Calculated properties

[PBEsol] ytterbium titanate (Fd-3m, no. 227): lattice parameter a = 9.944 Å, density = 7.481 g/cm^3, mean NN distance = 2.002 Å, minimum first-shell distance around Ti = 1.945 Å, distance from titanium to the furthest atom in its first coordination sphere = 1.945 Å; vs expt.: a = 10.03 Å (pyrochlore), density = 7310 kg/m³
[PBEsol] B1 In1 N1 Sb1 (P3m1, no. 156), -0.75% (11-20) biaxial strain: DOS at the Fermi level = 0.150 states/eV per atom, E(ε) − E(0) = 1.420 meV/atom, avg. in-plane stress (+ = tension) = -1.702 GPa
[PET-OMAD-S+D3(BJ) (machine-learned potential)] In1 N4 Sc2 Y1 (I-4m2, no. 119): lowest optical phonon frequency at Γ (imaginary shown as negative) = 141.6 cm⁻¹
[GFN1-xTB (tight binding)] B4N3P (Cm), +1.5% biaxial strain in the (001) plane: directionally averaged hole effective mass (harmonic mean) = 0.554 m₀, E(ε) − E(0) = 6.510 meV/atom, avg. in-plane stress (+ = tension) = 9.197 GPa
[PBEsol] SrSn3 (Pm-3m): volume per atom = 27.3 Å^3/atom
[PBEsol] SiO2 (P6422) (remark: doubtful): directionally averaged hole effective mass (harmonic mean) = 2.971 m₀
[LDA] Hf2 Zn1 (I4/mmm, no. 139): lowest optical phonon frequency at Γ (imaginary shown as negative) = 121.5 cm⁻¹
[optB86b-vdW] TaNb2AsO10 (Pm): me* = 0.78 m₀
[PBE] Cr1 Sn2 (P6_422, no. 181) (remark: not the ground state): lattice parameter a = 5.372 Å, c = 7.809 Å, density = 7.386 g/cm^3, mean NN distance = 3.020 Å
[PBE] ordered Hf0.75Ti0.25N (C2/m, no. 12), +1.5% biaxial strain in (010), no Poisson relaxation: average DOS within approximately ±0.2 eV of the Fermi level = 0.391 states/eV per atom, E(ε) − E(0) = 9.309 meV/atom, avg. in-plane stress (+ = tension) = 8.472 GPa
[PET-OMat-S (machine-learned potential)] Au3 In2 (P-3m1, no. 164), +1% axial strain along [11-20] at fixed cross-section: E(ε) − E(0) = 0.528 meV/atom, applied uniaxial stress (σ > 0 for tension) = 0.760 GPa
[PBEsol] nickel disilicide (Fm-3m, no. 225): volume per atom = 13.1 Å^3/atom; vs expt.: volume = 13.17 Å³/atom (diffraction)
[PBEsol] C4 Hf1 Nb1 Ta2 (I4/mmm, no. 139): volume per atom = 11.2 Å^3/atom
[revPBE] cubic zirconium nitride: average DOS within approximately ±0.2 eV of the Fermi level = 0.347 states/eV per atom, mean magnitude of the group velocity on the Fermi surface = 9.852 10⁵ m/s, Voigt–Reuss–Hill shear modulus = 147.4 GPa, E_VRH = 367.5 GPa, elastic stiffness constant C11 = 509.8 GPa, elastic stiffness constant C12 = 107.4 GPa; vs expt.: shear modulus = 160 GPa, Young's modulus = 510 GPa (fcc), C11 = 471 GPa (rock salt), C12 = 88 GPa (295 K, neutron scattering)
[r2SCAN] Cr1 O4 Sn1 (P2_1/c, no. 14): net magnetic moment μ = 0.00 μB per atom
[rev-vdW-DF2] ordered ZrSi1.5Ge0.5C2 (R3m, no. 160): average DOS within approximately ±0.2 eV of the Fermi level = 0.192 states/eV per atom